{"formula": "trigonal C5Ge2Si5", "sg": "No. 156", "xc": "rev-vdW-DF2", "volume per atom [Å3/atom]": 13.6}
{"formula": "alpha-MnTe", "case": "↑↓↑↓ spin stacking of (0001) planes", "xc": "DFT (PBE)", "volume per atom [Å3/atom]": 23.5, "observed": "MnTe (P63/mmc): volume = 25.20 Å³/atom (diffraction)"}
{"formula": "rhombohedral C5HfNb4", "sg": "No. 166", "xc": "MACE-MPA-0 (machine-learned potential)", "E_f [eV atom⁻¹]": -0.66}
{"formula": "wurtzite CdTe", "xc": "DFT (PBEsol)", "volume per atom [Å3/atom]": 34.2, "observed": "CdTe (F-43m): volume = 34.01 Å³/atom (diffraction)"}
{"formula": "Cd5ZnS5Se", "sg": "P3m1", "case": "at 0.5 GPa", "xc": "PW91", "calculated Eg [eV]": 0.67}
{"formula": "trigonal Cd6SeTe5", "sg": "No. 157", "xc": "HSE06@PBE", "calculated Eg [eV]": 1.21}
{"formula": "orthorhombic LiNa2S3", "sg": "No. 38", "case": "(001)-plane biaxial strain: -1%", "xc": "DFT (r2SCAN)", "CBM effective mass [mₑ]": 0.33}
{"formula": "orthorhombic HfO8Ti3", "sg": "No. 21", "case": "(001)-plane biaxial strain: -2%", "xc": "DFT (PBEsol)", "remark": "doubtful", "direction-averaged hole mass mh (harmonic mean) [mₑ]": 2.264}
{"formula": "orthorhombic MgN2Si", "case": "shear strain of +2.4% between the [001] and [010] directions", "xc": "WC", "CBM effective mass [mₑ]": 0.35}
{"formula": "rhombohedral C4NbTi3", "sg": "No. 166", "case": "(0001)-plane biaxial strain: -1%", "xc": "DFT (LDA)", "volume per atom [Å3/atom]": 9.9}
{"formula": "Si5GeN8", "sg": "Pm", "case": "-2.4% uniaxial strain along [010]", "xc": "DFT (PBEsol)", "longest center-to-vertex distance in the N coordination polyhedron [Å]": 1.830, "average lateral strain [%]": 0.457}
{"formula": "hexagonal GaGe", "sg": "No. 194", "case": "at the lattice parameters of SnGe", "xc": "AM05", "remark": "doubtful: it relaxed to a cell whose proportions differ from the given one's by over 8%", "density of states N(E) averaged over approximately EF ± 0.2 eV [states/eV per atom]": 0.625, "average band velocity magnitude at EF [10⁵ m/s]": 8.196}
{"formula": "vacancy-ordered double perovskite Cl6Cs2Mo", "xc": "AM05", "volume per atom [Å3/atom]": 32.2, "observed": "volume = 29.58 Å³/atom (293 K, diffraction)"}
{"formula": "monoclinic In4SSe2Te", "sg": "No. 8", "xc": "DFT (r2SCAN)", "volume per atom [Å3/atom]": 29.1}
{"formula": "orthorhombic C4Nb3Ta", "sg": "No. 47", "case": "uniaxial ε_[001] = +3%, ε⊥ = 0", "xc": "DFT (PBEsol)", "density of states N(E) averaged over approximately EF ± 0.2 eV [states/eV per atom]": 0.346, "strain-induced change in total energy [meV/atom]": 16.32, "σ (uniaxial, tension positive) [GPa]": 15.79}
{"formula": "InAlPSb", "sg": "P3m1", "case": "-0.8% biaxial strain in the (10-10) plane", "xc": "DFT (PBE)", "density of states N(E) averaged over approximately EF ± 0.2 eV [states/eV per atom]": 0.074, "strain-induced change in total energy [meV/atom]": 1.114, "avg. in-plane stress (+ = tension) [GPa]": -0.811}